* dimanganese arsenide (Mn2As) (space group No. 129), +3% strain along [100], no Poisson relaxation: HSE density of states N(E) averaged over approximately E_F ± 0.2 eV 0.187 states/eV per atom, spin polarization around the Fermi energy -15.75 %, largest on-site spin moment 4.466 Bohr magnetons, strain energy per atom 6.206 meV atom⁻¹, stress along the uniaxial loading direction (positive for tension) 3.575 GPa; vs experiment: unstrained Mn2As (P4/nmm): ordered moment 3.5 μB (for Mn, neutron powder diffraction)
* Ti4C3N (space group No. 221): DFT-LDA density of states N(E) averaged over approximately E_F ± 0.2 eV 0.221 states/eV per atom, arithmetic mean of the Voigt and Reuss shear moduli 217.2 GPa, polycrystalline Young's modulus (Hill) 522.7 GPa, C11 622.5 GPa, C12 129.3 GPa, C44 199.5 GPa
* BaInGeH (space group No. 156): HISS volume 23.7 Å^3/atom
* K3RbBeAs2 (space group No. 160): GGA-PBEsol electron band mass 0.26 m₀